DFT results

Calculations on Ni5Ag3 (space group Fmmm) (-2.4% uniaxial strain along [100]) with EAM (force field) yield a cell volume per atom of 13.7 Å³ per atom.

Calculations on Co3Pt5 (space group P4/mmm) with LDA yield a cell volume per atom of 13.2 Å³ per atom.

Calculations on B₄N₂PAs (space group Cm) with r²SCAN yield a cell volume per atom of 10.3 Å³ per atom.

With PBEsol+D3(BJ), we obtain for Zn₅CdGeO₈ (space group Immm) a cell volume per atom of 10.5 Å³ per atom.

With HSE06+D3(BJ), we obtain for C₁₀H₁₆N₂O₃Te₄ (space group C2/c) a cell volume per atom of 12.6 Å³ per atom.

With MACE-MPA-0 (machine-learned potential), we obtain for Zr₂RuGe₂ (space group P4/mbm) (+0.5% uniaxial deformation along [110]) (remark: doubtful: it relaxed to a cell whose proportions differ from the given one's by over 8%) a cell volume per atom of 17.5 Å³ per atom.

Calculations on LiMgNiPb (space group F-43m) with AM05 yield a cell volume per atom of 16.2 Å³ per atom.

With LAK, we obtain for Pb₃ZnS₂Se₂ (space group P3m1) a cell volume per atom of 33.3 Å³ per atom.

With SevenNet-0 (machine-learned potential), we obtain for PdCuAuIn (space group Pmmm) (at p = 3 GPa) a cell volume per atom of 16.2 Å³ per atom.

With r²SCAN, we obtain for gamma-Ba₄Ta₂O₉ (space group P6₃/m) (+2.4% uniaxial deformation along [1-100]) a cell volume per atom of 17.9 Å³ per atom. Experimentally, unstrained Ba4Ta2O9 (P63/m) has a volume of 17.83 Å³/atom (diffraction).

Calculations on AuSnBi (space group Cm) with PBEsol yield a cell volume per atom of 26.5 Å³ per atom.

With GFN1-xTB (tight binding), we obtain for Ir₇Sb (space group Fm-3m) a cell volume per atom of 14.2 Å³ per atom.

With MACE-MPA-0 (machine-learned potential), we obtain for Mg6GeO8 (space group Fm-3m) (-0.8% biaxial strain in the (001) plane) a cell volume per atom of 10.1 Å³ per atom.

With r2SCAN+D3(BJ), we obtain for C₄H₁₀N₄Se₂ (space group P2₁/c) a cell volume per atom of 10.4 Å³ per atom.

Calculations on PdNi₅B₂ (space group Immm) with MACE-MPA-0 (machine-learned potential) yield a cell volume per atom of 10.5 Å³ per atom.

Calculations on NiAgSn6 (space group P3) with PET-OMat-S (machine-learned potential) yield a cell volume per atom of 24.8 Å³ per atom.